DFT results

HSE06 hybrid DFT predicts that PbZnTe2 [Amm2] has a calculated band-gap energy of 0.00 eV.

HSE06 hybrid DFT gives Ru5Rh [C2/m, No. 12] (+2.4% (001) biaxial strain, out-of-plane dimension fixed) a calculated band-gap energy of 0.00 eV.

HSE06 hybrid DFT gives Ta2Mo5 [C2/m, No. 12] a calculated band-gap energy of 0.00 eV.

HSE06+D3 gives triclinic niobium trisulfide ((001) plane strained biaxially by +0.8%) a calculated band-gap energy of 1.19 eV. As measured, unstrained NbS3 (P-1) has a band gap of 1.0 eV (photoconduction edge).

TPSS gives Mg2HfO4 [C2/m, No. 12] a calculated band-gap energy of 4.04 eV.

HSE06 hybrid DFT predicts that BaMg2Au2 [I4/mmm, No. 139] (+1.5% uniaxial deformation along [001], cell otherwise fixed) has a calculated band-gap energy of 0.00 eV.

HSE06+D3(BJ) gives C13H9NSe [P212121] (at 2 GPa) a calculated band-gap energy of 3.07 eV.

HSEsol predicts that RuAu7 [Fm-3m, No. 225] has a calculated band-gap energy of 0.00 eV.

HSE06 hybrid DFT predicts that PtCu3 [Pm-3m, No. 221] (+1.5% uniaxial deformation along [110]) has a calculated band-gap energy of 0.00 eV. Experiment gives unstrained PtCu3 (ordered L1_2, Pm-3m) a band gap of 0 eV (metallic, no gap).

HSE06 hybrid DFT gives ZnS (zinc sulfide) [P3m1, No. 156] ((10-10) plane strained biaxially by +2%) a calculated band-gap energy of 3.17 eV. In experiments on unstrained ZnS (β (cubic)), the band gap is 3.6 eV (direct).

TASK predicts that NaHCl2 [Pnnm, No. 58] (+3% uniaxial deformation along [010]) has a calculated band-gap energy of 8.90 eV.

HSE06 hybrid DFT predicts that Pb4Mg2Se5Te [P-3m1, No. 164] ((11-20) plane strained biaxially by +2.4%) has a calculated band-gap energy of 0.72 eV.

r2SCAN meta-GGA predicts that LaY3Ag2 [P4/mmm] (+1.2% uniaxial strain along [110]) has a calculated band-gap energy of 0.00 eV.

HSE06+D3(BJ) gives C7H10O5 [P21] (at 0.5 GPa) a calculated band-gap energy of 6.25 eV.

LDA (VWN) gives Cd4La3LuPd8 [R-3m, No. 166] a calculated band-gap energy of 0.00 eV.

DFT-LDA predicts that MnCu2Sn [I4/mmm, No. 139] (remark: not the ground state) has a calculated band-gap energy of 0.00 eV.